Calculated properties

Calculations on Cs2MgCdAs2 in P-4m2 with r²SCAN yield a heat of formation of -0.70 eV/atom.

Experimentally, Ga0.25Al0.75N (alloy, P63mc) has a band gap of 5.2 eV (film, doped, 295 K, photoluminescence). Calculations on ordered Ga₀.₂₅Al₀.₇₅N in P-4m2 (under biaxial strain of +2% in the (100) plane) with ωB97X yield a theoretical E_g^dir of 9.493 eV.

Calculations on In4PTe3 in Pm-3m with r²SCAN yield a mean atomic volume of 27.9 A^3/atom.

With MS-B86bl, we obtain for Cd2 La1 Mg1 in Fm-3m a mean atomic volume of 25.6 A^3/atom.